DFT results

| Formula | Symmetry | System | Functional | Result | expt. |
|---|---|---|---|---|---|
| AlTiZr(10-10) surface | P63/mmc, #194 | - | r2SCAN | surface formation energy 1.97 J m-2 | - |
| ordered CuGa0.5Al0.5Te2 | I-4, #82 | - | an optimally tuned hybrid with spin-orbit coupling | calculated E_gap 1.58 eV | CuGa0.5Al0.5Te2 (alloy, I-42d): band gap = 1.65 eV (film, optical absorption) |
| SnPbTe2 | R-3m, #166 | - | the study of doping limits (r²SCAN+rVV10, against HSE06's band edges) | n-type doping limit below the CBM 0.27 eV; p-type doping limit relative to the valence band maximum -0.56 eV | - |
| orthorhombic Zr3N4 | - | neutral nitrogen vacancy | r2SCAN | change in net spin moment caused by a single vacancy 0.00 μ_B | - |